DFT results

Task: estimate the PBEsol result for barium strontium oxide (BaSrO2) in P4/mmm, tetragonal.
Answer: Voigt–Reuss–Hill shear modulus 46.00 GPa, E_Hill 116.8 GPa, maximum zone-centre vibrational frequency of the computational cell 273.7 cm^-1, νH 0.269, polycrystalline longitudinal elastic wave velocity vl 5.082 km s⁻¹ and isotropic aggregate VS 2.857 km s⁻¹

Task: estimate the PBE result for rock-salt KCl in Fm-3m, cubic.
Answer: Voigt–Reuss–Hill shear modulus 9.26 GPa, E_Hill 23.40 GPa, elastic stiffness coefficient c11 36.76 GPa, elastic stiffness coefficient c12 6.34 GPa, elastic stiffness coefficient c44 6.56 GPa and maximum zone-centre vibrational frequency of the computational cell 137.7 cm^-1
Experimentally, it has a shear modulus of 10.5 GPa (treated as isotropic solid), a Young's modulus of 25 GPa (cubic, 293 K, polycrystalline average calculated from single-crystal elastic data), a C11 of 40.5 GPa (sylvite, single crystal, 298 K), a C12 of 6.9 GPa (295 K) and a C44 of 6.27 GPa (sylvite, single crystal, 298 K).

Q: What does GFN1-xTB (tight binding) give for intermetallic LiAg7 in Fm-3m, cubic?
A: The Voigt–Reuss–Hill shear modulus is 21.30 GPa, the E_Hill is 59.42 GPa, the elastic stiffness coefficient c11 is 112.3 GPa, the elastic stiffness coefficient c12 is 85.38 GPa, the elastic stiffness coefficient c44 is 28.93 GPa and the νH is 0.395.

Q: What does PBEsol give for magnesium zinc oxide (MgZnO2) in P3m1, trigonal (-2% isotropic strain within the (0001) plane)?
A: The Voigt–Reuss–Hill shear modulus is 41.39 GPa, the E_Hill is 113.3 GPa, the elastic stiffness coefficient c11 is 206.3 GPa, the elastic stiffness coefficient c12 is 123.7 GPa and the elastic stiffness coefficient c13 is 106.3 GPa.

Q: What does PET-OMAD-S (machine-learned potential) give for molybdenum tungsten carbide (MoWC2) in P-3m1, trigonal?
A: The Voigt–Reuss–Hill shear modulus is 249.5 GPa, the E_Hill is 607.6 GPa, the elastic stiffness coefficient c11 is 607.1 GPa, the elastic stiffness coefficient c12 is 188.3 GPa, the elastic stiffness coefficient c13 is 217.4 GPa and the elastic stiffness coefficient c33 is 803.1 GPa.

Task: estimate the PET-OMAD-S (machine-learned potential) result for rock-salt NaF.
Answer: Voigt–Reuss–Hill shear modulus 31.29 GPa, E_Hill 76.54 GPa, elastic stiffness coefficient c11 97.92 GPa, elastic stiffness coefficient c12 20.11 GPa, elastic stiffness coefficient c44 27.04 GPa and maximum zone-centre vibrational frequency of the computational cell 275.3 cm^-1
In experiments on it, the shear modulus is 31.3 GPa (298 K, Hill average of single-crystal elastic constants, ultrasonic), the Young's modulus is 76 GPa, the C11 is 97.1 GPa (300 K), the C12 is 24.3 GPa (295 K) and the C44 is 28.22 GPa (NaCl type, single crystal, 300 K, adiabatic).

Task: estimate the PBEsol result for rock-salt BaSe (+0.5% isotropic strain within the (001) plane).
Answer: Voigt–Reuss–Hill shear modulus 22.47 GPa, E_Hill 56.53 GPa, strain-induced change in total energy 0.448 meV/atom, mean in-plane stress σ∥ (positive = tensile) 0.500 GPa and νH 0.258

Q: What does PET-OMAD-S (machine-learned potential) give for zinc-blende GaAs in F-43m (at 4 GPa)?
A: The Voigt–Reuss–Hill shear modulus is 38.60 GPa, the E_Hill is 100.3 GPa, the elastic stiffness coefficient c11 is 115.9 GPa, the elastic stiffness coefficient c12 is 66.65 GPa, the elastic stiffness coefficient c44 is 52.16 GPa and the νH is 0.299.
In experiments on GaAs (F-43m) at ambient pressure, the Young's modulus is 118 GPa and the Poisson's ratio is 0.24. In experiments on GaAs (cubic, F-43m) at ambient pressure, the C12 is 53.8 GPa (single crystal). In experiments on GaAs (zinc blende, F-43m) at ambient pressure, the C44 is 59.4 GPa. In experiments on GaAs (zincblende, F-43m) at ambient pressure, the shear modulus is 48.8 GPa (isotropic polycrystal average) and the C11 is 122.1 GPa.

Task: estimate the PBEsol result for KI in Fm-3m.
Answer: Voigt–Reuss–Hill shear modulus 6.11 GPa, E_Hill 15.70 GPa, elastic stiffness coefficient c11 29.64 GPa, elastic stiffness coefficient c12 3.46 GPa and elastic stiffness coefficient c44 3.46 GPa
Measurements on KI (Fm-3m) find a shear modulus of 6.2 GPa (cubic), a Young's modulus of 15.34 GPa (NaCl structure, polycrystal, 298 K, Voigt-Reuss-Hill average of single-crystal constants, from single-crystal elastic constants), a C11 of 27.1 GPa (cubic, single crystal, 300 K), a C12 of 4.3 GPa (adiabatic) and a C44 of 3.64 GPa (ultrasonic pulse technique).

Q: What does PET-OMAD-S (machine-learned potential) give for intermetallic IrHg2 in P4/mmm, tetragonal?
A: The Voigt–Reuss–Hill shear modulus is 50.32 GPa, the E_Hill is 133.4 GPa, the elastic stiffness coefficient c11 is 220.5 GPa, the elastic stiffness coefficient c12 is 31.57 GPa, the elastic stiffness coefficient c13 is 110.0 GPa and the elastic stiffness coefficient c33 is 228.8 GPa.

Q: What does PBEsol give for pyrite FeS2 in Pa-3 (at 15 GPa)?
A: The Voigt–Reuss–Hill shear modulus is 179.3 GPa, the E_Hill is 434.6 GPa, the elastic stiffness coefficient c11 is 579.5 GPa, the elastic stiffness coefficient c12 is 87.20 GPa and the elastic stiffness coefficient c44 is 144.8 GPa.
As measured, FeS2 (Pa-3) at ambient pressure has a C12 of 31 GPa (single crystal, ultrasonic). As measured, FeS2 (pyrite, Pa-3) at ambient pressure has a shear modulus of 125.7 GPa (298 K, isotropic average), a Young's modulus of 299.9 GPa, a C11 of 366 GPa and a C44 of 105.5 GPa (single crystal).

Task: estimate the PET-OMAD-S (machine-learned potential) result for Sc2PC2 in I4/mmm, tetragonal.
Answer: Voigt–Reuss–Hill shear modulus 67.33 GPa, E_Hill 175.3 GPa, elastic stiffness coefficient c11 217.5 GPa, elastic stiffness coefficient c12 161.5 GPa, elastic stiffness coefficient c13 32.30 GPa and elastic stiffness coefficient c33 447.5 GPa

Task: estimate the PBEsol result for cesium rubidium chloride (CsRbCl2) in P4/mmm, tetragonal.
Answer: Voigt–Reuss–Hill shear modulus 7.33 GPa, E_Hill 18.99 GPa, maximum zone-centre vibrational frequency of the computational cell 128.3 cm^-1, energy of mixing ΔE_mix (reference states: RbCl and CsCl, both in space group Fm-3m) 11.13 meV/atom, νH 0.296 and polycrystalline longitudinal elastic wave velocity vl 2.841 km s⁻¹

Task: estimate the PET-OMAD-S (machine-learned potential) result for Na in P63/mmc, hexagonal.
Answer: Voigt–Reuss–Hill shear modulus 2.74 GPa, E_Hill 7.39 GPa, elastic stiffness coefficient c11 11.84 GPa, elastic stiffness coefficient c12 8.22 GPa, elastic stiffness coefficient c13 4.11 GPa and elastic stiffness coefficient c33 15.82 GPa
When Na (bcc, Im-3m) is measured, the shear modulus is 2.53 GPa (298 K) and the Young's modulus is 6.8 GPa.

Q: What does PBEsol give for Ca3NSb in Pm-3m, cubic (+3.6% uniaxial strain parallel to [001])?
A: The Voigt–Reuss–Hill shear modulus is 50.23 GPa, the E_Hill is 116.2 GPa, the strain-induced change in total energy is 10.08 meV/atom, the tension-positive uniaxial stress is 3.931 GPa and the νH is 0.156.

Q: What does PBEsol give for layered LiRhO2?
A: The Voigt–Reuss–Hill shear modulus is 51.03 GPa, the E_Hill is 135.5 GPa, the elastic stiffness coefficient c11 is 259.3 GPa, the elastic stiffness coefficient c12 is 122.2 GPa and the elastic stiffness coefficient c13 is 76.06 GPa.

Q: What does PET-OMAD-S (machine-learned potential) give for In3P2As in I-4m2, tetragonal?
A: The Voigt–Reuss–Hill shear modulus is 29.12 GPa, the E_Hill is 75.44 GPa, the elastic stiffness coefficient c11 is 107.6 GPa, the elastic stiffness coefficient c12 is 28.43 GPa, the elastic stiffness coefficient c13 is 48.88 GPa and the elastic stiffness coefficient c33 is 85.25 GPa.

Q: What does PET-OMAD-S (machine-learned potential) give for K7NaS4 in P-43m?
A: The Voigt–Reuss–Hill shear modulus is 9.73 GPa, the E_Hill is 25.32 GPa, the maximum zone-centre vibrational frequency of the computational cell is 193.4 cm^-1, the energy of mixing ΔE_mix (reference states: Na2S and K2S, both in space group Fm-3m) is 17.03 meV/atom, the νH is 0.302 and the polycrystalline longitudinal elastic wave velocity vl is 4.296 km s⁻¹.

Task: estimate the PET-OMAD-S (machine-learned potential) result for titanium niobium carbide (TiNb3C4) in Pm-3m, cubic.
Answer: Voigt–Reuss–Hill shear modulus 151.4 GPa, E_Hill 381.6 GPa, maximum zone-centre vibrational frequency of the computational cell 597.2 cm^-1, energy of mixing ΔE_mix (reference states: TiC and NbC, both in space group Fm-3m) -25.90 meV/atom, νH 0.260 and polycrystalline longitudinal elastic wave velocity vl 8.039 km s⁻¹

Q: What does PBEsol give for TlBiTeSe in C2/m?
A: The Voigt–Reuss–Hill shear modulus is 21.29 GPa, the E_Hill is 53.86 GPa, the maximum zone-centre vibrational frequency of the computational cell is 136.3 cm^-1, the energy of mixing ΔE_mix (reference states: TlBiSe2 and TlBiTe2, both in space group R-3m) is 5.120 meV/atom, the νH is 0.265 and the polycrystalline longitudinal elastic wave velocity vl is 2.834 km s⁻¹.

Task: estimate the PBEsol result for GeSi3 in P-4m2, tetragonal (+2.4% isotropic strain within the (110) plane).
Answer: Voigt–Reuss–Hill shear modulus 56.21 GPa, E_Hill 135.5 GPa, strain-induced change in total energy 11.25 meV/atom, mean in-plane stress σ∥ (positive = tensile) 3.508 GPa, νH 0.205 and polycrystalline longitudinal elastic wave velocity vl 7.023 km s⁻¹

Q: What does PET-OMAD-S (machine-learned potential) give for YNi2B2C in I4/mmm, tetragonal?
A: The Voigt–Reuss–Hill shear modulus is 88.11 GPa, the E_Hill is 229.1 GPa, the elastic stiffness coefficient c11 is 328.8 GPa, the elastic stiffness coefficient c12 is 127.2 GPa, the elastic stiffness coefficient c13 is 132.3 GPa and the elastic stiffness coefficient c33 is 279.2 GPa.
Experimentally, it has a C11 of 279.4 GPa (77 K, ultrasonic phase method), a C12 of 157 GPa (300 K, ultrasound), a C13 of 125 GPa (300 K, ultrasound) and a C33 of 256.1 GPa (77 K, ultrasonic phase method).

Task: estimate the PBEsol result for hexagonal InN (-1.2% isotropic strain within the (0001) plane).
Answer: Voigt–Reuss–Hill shear modulus 53.53 GPa, E_Hill 143.0 GPa, elastic stiffness coefficient c11 223.5 GPa, elastic stiffness coefficient c12 117.8 GPa, elastic stiffness coefficient c13 95.43 GPa and elastic stiffness coefficient c33 244.8 GPa
When InN (P63mc) is measured, the C11 is 225 GPa (film, grazing-incidence inelastic x-ray scattering), the C13 is 108 GPa (film, grazing-incidence inelastic x-ray scattering) and the C33 is 265 GPa (film, grazing-incidence inelastic x-ray scattering). When unstrained InN (P63mc) is measured, the C12 is 104 GPa (298 K).

Q: What does PET-OMAD-S (machine-learned potential) give for TiCu2Ga in Fm-3m?
A: The Voigt–Reuss–Hill shear modulus is 32.29 GPa, the E_Hill is 89.59 GPa, the elastic stiffness coefficient c11 is 141.4 GPa, the elastic stiffness coefficient c12 is 127.9 GPa, the elastic stiffness coefficient c44 is 78.21 GPa and the νH is 0.387.

Task: estimate the SevenNet-0 (machine-learned potential) result for K2O6BrCl in R3m.
Answer: Voigt–Reuss–Hill shear modulus 4.40 GPa, E_Hill 11.86 GPa, elastic stiffness coefficient c11 26.11 GPa, elastic stiffness coefficient c12 15.38 GPa, elastic stiffness coefficient c13 8.81 GPa and elastic stiffness coefficient c33 12.04 GPa

Q: What does PET-OMAD-S (machine-learned potential) give for WSTe in F-43m?
A: The Voigt–Reuss–Hill shear modulus is 23.96 GPa, the E_Hill is 64.24 GPa, the elastic stiffness coefficient c11 is 91.80 GPa, the elastic stiffness coefficient c12 is 54.71 GPa, the elastic stiffness coefficient c44 is 28.44 GPa and the νH is 0.340.

Task: estimate the PET-OMAD-S (machine-learned potential) result for rubidium potassium chloride (Rb3KCl4) in Pm-3m, cubic.
Answer: Voigt–Reuss–Hill shear modulus 8.70 GPa, E_Hill 22.25 GPa, maximum zone-centre vibrational frequency of the computational cell 128.8 cm^-1, energy of mixing ΔE_mix (reference states: KCl and RbCl, both in space group Fm-3m) 5.864 meV/atom, νH 0.278 and polycrystalline longitudinal elastic wave velocity vl 3.256 km s⁻¹
As measured, K0.25Rb0.75Cl (alloy, rock salt, Fm-3m) has a shear modulus of 7.92 GPa (300 K, Hill average from single-crystal stiffnesses, resonance), a Poisson's ratio of 0.293 (300 K, Hill average from single-crystal stiffnesses, resonance) and a longitudinal speed of sound of 3.203 km/s (300 K, Hill average from single-crystal stiffnesses, resonance).

Q: What does PBEsol give for cooperite (PtS) (-2.25% uniaxial strain parallel to [001])?
A: The Voigt–Reuss–Hill shear modulus is 31.15 GPa, the E_Hill is 87.61 GPa, the elastic stiffness coefficient c11 is 222.4 GPa, the elastic stiffness coefficient c12 is 67.77 GPa and the elastic stiffness coefficient c13 is 145.8 GPa.

Q: What does PET-OMAD-S (machine-learned potential) give for rock-salt CaS in Fm-3m (at 4 GPa)?
A: The Voigt–Reuss–Hill shear modulus is 46.25 GPa, the E_Hill is 115.6 GPa, the elastic stiffness coefficient c11 is 176.0 GPa, the elastic stiffness coefficient c12 is 27.51 GPa, the elastic stiffness coefficient c44 is 33.35 GPa and the νH is 0.250.

Task: estimate the rev-vdW-DF2 result for graphite (C) in P63/mmc (+0.5% biaxial strain in the (0001) plane).
Answer: Voigt–Reuss–Hill shear modulus 119.7 GPa, E_Hill 285.0 GPa, elastic stiffness coefficient c11 1033 GPa, elastic stiffness coefficient c12 165.4 GPa, elastic stiffness coefficient c13 -7.14 GPa and elastic stiffness coefficient c33 42.52 GPa
In the lab, unstrained C (graphite, P63/mmc) shows a shear modulus of 9.7 GPa (polycrystal, 298 K, isotropic graphite, extrapolated to zero porosity), a Young's modulus of 1000 GPa (single crystal, whisker, tensile along whisker axis), a C11 of 1060 GPa (single crystal, 293 K), a C12 of 180 GPa (single crystal, 293 K), a C13 of 15 GPa (single crystal, 293 K) and a C33 of 36.5 GPa (298 K, highly ordered pyrolytic graphite, in air).

Q: What does PET-OMAD-S (machine-learned potential) give for hafnium tungsten molybdenum carbide (HfWMoC3) in P3m1, trigonal?
A: The Voigt–Reuss–Hill shear modulus is 144.2 GPa, the E_Hill is 371.0 GPa, the elastic stiffness coefficient c11 is 456.9 GPa, the elastic stiffness coefficient c12 is 168.7 GPa, the elastic stiffness coefficient c13 is 229.4 GPa and the elastic stiffness coefficient c33 is 440.5 GPa.

Task: estimate the PBEsol result for pyrite-type MgTe2 in Pa-3.
Answer: Voigt–Reuss–Hill shear modulus 23.43 GPa, E_Hill 59.36 GPa, elastic stiffness coefficient c11 74.22 GPa, elastic stiffness coefficient c12 26.61 GPa and elastic stiffness coefficient c44 23.18 GPa